crystal & space group & case & method & mean atomic volume [Å3/atom] & experimental value \\
\hline
SrCa4Ag5 & P4/mmm & -1% biaxial strain in the (001) plane & r²SCAN & 25.6 & - \\
Ga2Ru3B2 & #65 & - & r²SCAN+SOC & 11.3 & - \\
CrAsSe & #29 & magnetic configuration: parallel & GGA-PBEsol & 18.2 & - \\
Pt2RuNiSi4 & Pm & - & GGA-PBEsol & 13.8 & - \\
tetragonal calcium titanate & - & uniaxial strain ε = -2.25% along [001] & rigid-ion Morse (force field) & 11.2 & unstrained CaTiO3 (I4/mcm): volume 11.76 Å³/atom (298 K, diffraction) \\
Sc3GeN & #221 & - & HSE & 16.3 & - \\
Al2WTi2 & #12 & at a pressure of 15 GPa & PET-OMat-S (machine-learned potential) & 14.7 & - \\
Al2Cu3CoHf2 & #156 & uniaxial strain ε = -1.6% along [11-20] & r²SCAN+rVV10 & 14.5 & - \\
Ni5Pt2Fe2Mn & #99 & uniaxial strain ε = -1.2% along [001] & GGA-PBEsol & 11.8 & - \\
AuSn3Nb8C4 & #44 & at a pressure of 1.5 GPa & GGA-PBEsol & 15.2 & - \\
Si3Ge4 & C2/m & at 4 GPa & PET-OMat-S (machine-learned potential) & 21.1 & - \\
SnSTe & R-3m & - & LDA & 24.9 & - \\